Computed values

GFN1-xTB (tight binding) predicts that In6As5Sb (No. 25) has a cell volume per atom of 29 Å3/atom.

PBEsol gives Sc5AuS8 (No. 216) a cell volume per atom of 21 Å3/atom.

PBEsol+D3 gives Cs4Cu4Te3Se (No. 8) (-1.5% uniaxial deformation along [100]) a cell volume per atom of 38 Å3/atom.

In experiments on BiNbO4 (P-1), the volume is 13.55 Å³/atom (diffraction). PBEsol predicts that BiNbO4 (No. 13) has a cell volume per atom of 13 Å3/atom.

vdW-DF3-opt2 predicts that Rb2NaInI2Cl2 (No. 10) has a cell volume per atom of 38 Å3/atom.

r2SCAN gives Ta3W5 (No. 229) a cell volume per atom of 17 Å3/atom.

MACE-MPA-0+D3(BJ) (machine-learned potential) gives Mg2AsPSe6 (No. 146) a cell volume per atom of 24 Å3/atom.

r2SCAN gives In4GaSb5 (Imm2) (+1.2% biaxial strain in the (001) plane) a cell volume per atom of 34 Å3/atom.

In the lab, unstrained Ga2Se3 (Cc) shows a volume of 24.56 Å³/atom (diffraction). PET-OMAD-S+D3(BJ) (machine-learned potential) predicts that β-Ga2Se3 (+0.8% biaxial strain parallel to (001)) has a cell volume per atom of 23 Å3/atom.

r2SCAN gives PdNi2Al (P4/mmm) (at 7.5 GPa) a cell volume per atom of 12 Å3/atom.

LDA gives HgP2 (No. 194) (under an applied pressure of 4 GPa) (remark: doubtful: it relaxed to a cell whose proportions differ from the given one's by over 8%) a cell volume per atom of 18 Å3/atom.

Measurements on Li2Te (Fm-3m) find a volume of 22.93 Å³/atom (diffraction). PET-MAD-S 1.6 (machine-learned potential) gives antifluorite Li2Te a cell volume per atom of 23 Å3/atom.